* CdZn5Te3Se3 [Cm]: LDA average bond length from Te to its 4 closest atoms 2.585 Å
* tetragonal WSi2 [I4/mmm], (001) surface, 7.8 Å film: r2SCAN computed bandgap energy 0.00 eV; vs experimental value: WSi2 (hexagonal, P6222): band gap 0.4 eV (film, resistivity vs temperature)
* ordered PbSe0.75S0.25 [Pm-3m], Bi dopant on a Pb site (next to 6 Se), substituted fraction x = 1/16: RPBE computed width of the largest electronic gap close to E_F 0.240 eV, computed E_LUMO − E_HOMO 0.000 eV
* 4H-SiC [P63mc], (10-10) surface, 5.3 Å film, hydrogen-capped: MS2 CBM depth below vacuum 1.84 eV
* B32 LiZn: PBE density of states N(E) averaged over approximately E_F ± 0.4 eV 0.315 states/eV per atom
* Cs2SiAs2 [Ibam]: HSE06@PBE computed bandgap energy 1.79 eV
* chalcopyrite magnesium germanium phosphide: HSE06+D3(BJ) computed bandgap energy 2.08 eV; vs experimental value: MgGeP2 (sphalerite, F-43m): band gap 2.0 eV
* monoclinic tungsten trioxide [P21/c], neutral vacant O site (site 1 of 6), 32 atoms/cell: PBEsol maximum displacement of a host atom from its unrelaxed position 0.430 Å
* bismuth selenoiodide [Pnma], (010) face, slab thickness = 8.4 Å: MACE-MPA-0 (machine-learned potential) surface formation energy 0.19 J/m^2
* hexagonal molybdenum ditelluride, freestanding sheet, layer count 2: LDA computed bandgap energy 0.94 eV; vs experimental value: MoTe2 (P63/mmc): optical gap 1.1 eV (nanostructure, 1 layer, absorption spectrum)
* TiNbAl6 [C2/m], Ga dopant on an Al site (next to 8 Al, 1 Nb and 3 Ti), substituted fraction x = 1/18: PBEsol energy of substitution -0.02 eV
* TaW2MoS8 [Pmm2], As substituting for S (next to 2 Ta and 1 W), 1 in 16: r2SCAN+D3(BJ)-ATM density of states N(E) averaged over approximately E_F ± 0.4 eV 0.240 states/eV per atom
* IrPt2Al4 [Cm]: LDA computed bandgap energy 0.00 eV
* Cu3Au-type PtNi3, (111) face, slab thickness = 8.4 Å: r2SCAN (remark: doubtful: it includes the strain energy of another functional's geometry) surface formation energy 1.87 J/m^2
* RuCoIrNiSi8 [P2/m]: r2SCAN volume 13.8 Å^3/atom
* Ti3CoPd2Ge3 [Amm2], (010) face, slab thickness = 17.2 Å: PBE average nearest-neighbor distance 2.508 Å, distance between the top and bottom atomic planes of the slab 15.64 Å, closest atom–atom distance 2.359 Å
* rutile germanium dioxide, (100) face, slab thickness = 8.9 Å: PBEsol+D3(BJ) ionization potential (IP) 8.22 eV
* In7Bi [P-6m2], Pb dopant on an In site (site 3 of 3), 7.14% Pb-doped: LAK (remark: doubtful: the k-mesh, or the interpolation on it, may be too coarse) density of states N(E) averaged over approximately E_F ± 0.4 eV 0.423 states/eV per atom
* Ag2GeS3 [Cmc21], (100) face, slab thickness = 5.8 Å: PBEsol ionization potential (IP) 5.69 eV
* Ga2Se2S [P1], neutral vacant S site (site 2 of 2), vs. pure elements, 30 atoms/cell: PBE defect formation energy 2.58 eV
* LiNbO3-type lithium tantalate, (11-20) face, slab thickness = 5.2 Å: PBE CBM depth below vacuum 2.47 eV
* In2AlP3 [Imm2], (010) face, slab thickness = 6.1 Å: PBEsol surface formation energy 0.79 J/m^2
* B1 potassium fluoride, (001) face, slab thickness = 16.3 Å: HSE06@PBE computed bandgap energy 7.11 eV; vs experimental value: bulk KF (rock-salt, Fm-3m): band gap 11.0 eV (approximate)
* Janus SnSSe [P3m1]: HSEsol computed direct gap E_g,dir 1.994 eV